{"compound": "BaMgO2", "space_group": "P4/nmm", "system": "at 4 GPa", "method": "PBEsol", "average volume per atom [Å3/atom]": 14}
{"compound": "PVO4", "space_group": "I41/amd", "method": "LDA", "average volume per atom [Å3/atom]": 9, "expt.": "PVO4 (Cmcm): volume 10.65 Å³/atom (diffraction)"}
{"compound": "TiRhPt", "space_group": "P6_3/mmc, no. 194", "method": "HSE12s", "average volume per atom [Å3/atom]": 14}
{"compound": "Ni3Pd", "space_group": "I4/mmm, no. 139", "method": "vdW-DF-C09", "average volume per atom [Å3/atom]": 12}
{"compound": "MgGeN2", "space_group": "R3m, no. 160", "method": "r2SCAN", "average volume per atom [Å3/atom]": 12}
{"compound": "AuSiAs", "space_group": "R3m, no. 160", "system": "-1.5% uniaxial strain along [11-20]", "method": "PET-OMAD-S (machine-learned potential)", "average volume per atom [Å3/atom]": 22}
{"compound": "LaY5Sc2O12", "space_group": "P1, no. 1", "method": "r2SCAN", "average volume per atom [Å3/atom]": 14}
{"compound": "MgZnTl2F6", "space_group": "Fm-3m, no. 225", "method": "r2SCAN", "average volume per atom [Å3/atom]": 14}
{"compound": "InBiCl6", "space_group": "P312, no. 149", "method": "r2SCAN+D3(BJ)", "average volume per atom [Å3/atom]": 29}
{"compound": "GaAl3PSb3", "space_group": "Pm, no. 6", "method": "PET-OMAD-S (machine-learned potential)", "average volume per atom [Å3/atom]": 26}
{"compound": "ZrTiNi2Ge4", "space_group": "P4mm", "method": "HSE06", "average volume per atom [Å3/atom]": 15}
{"compound": "PtCd", "space_group": "P4/mmm, no. 123", "method": "r2SCAN", "average volume per atom [Å3/atom]": 17}
{"compound": "TiMoHfC3", "space_group": "P3m1, no. 156", "method": "PET-OMat-S (machine-learned potential)", "average volume per atom [Å3/atom]": 14}
{"compound": "SrSe", "space_group": "R3m", "method": "AM05", "average volume per atom [Å3/atom]": 30, "expt.": "SrSe (Fm-3m): volume 30.23 Å³/atom (diffraction)"}
{"compound": "Pb3O4", "space_group": "Pbam, no. 55", "system": "+4.5% uniaxial strain along [010]", "method": "PBEsol", "average volume per atom [Å3/atom]": 17, "expt.": "unstrained Pb3O4 (P42/mbc): volume 18.20 Å³/atom (293 K, diffraction)"}
{"compound": "ordered Mg0.25Cd0.75Te", "space_group": "P-43m, no. 215", "method": "optB86b-vdW", "average volume per atom [Å3/atom]": 35}
{"compound": "BaMg2Au2", "space_group": "I4/mmm, no. 139", "method": "PBEsol", "average volume per atom [Å3/atom]": 24}
{"compound": "K2S2O5", "space_group": "P21/m", "system": "-2.25% biaxial strain in the (001) plane", "method": "HSE06", "average volume per atom [Å3/atom]": 18, "expt.": "unstrained K2S2O5 (P21/m): volume 17.50 Å³/atom (diffraction)"}
{"compound": "SrAc2S2H4", "space_group": "I4/mmm, no. 139", "method": "SevenNet-0 (machine-learned potential)", "average volume per atom [Å3/atom]": 19}
{"compound": "TiSiC2", "space_group": "P6_3mc, no. 186", "method": "r2SCAN", "average volume per atom [Å3/atom]": 12}
{"compound": "CaTiF6", "space_group": "Fm-3m, no. 225", "system": "+2% uniaxial strain along [110]", "method": "PBEsol", "average volume per atom [Å3/atom]": 17, "expt.": "unstrained CaTiF6 (R-3m): volume 16.99 Å³/atom (diffraction)"}
{"compound": "Rb2BaMgSb2", "space_group": "P-4m2, no. 115", "method": "r2SCAN", "average volume per atom [Å3/atom]": 43}
{"compound": "BaPbTe2", "space_group": "R3m", "method": "SCAN", "average volume per atom [Å3/atom]": 39}
{"compound": "WRu2Ir", "space_group": "Cmcm", "method": "PBEsol", "average volume per atom [Å3/atom]": 14}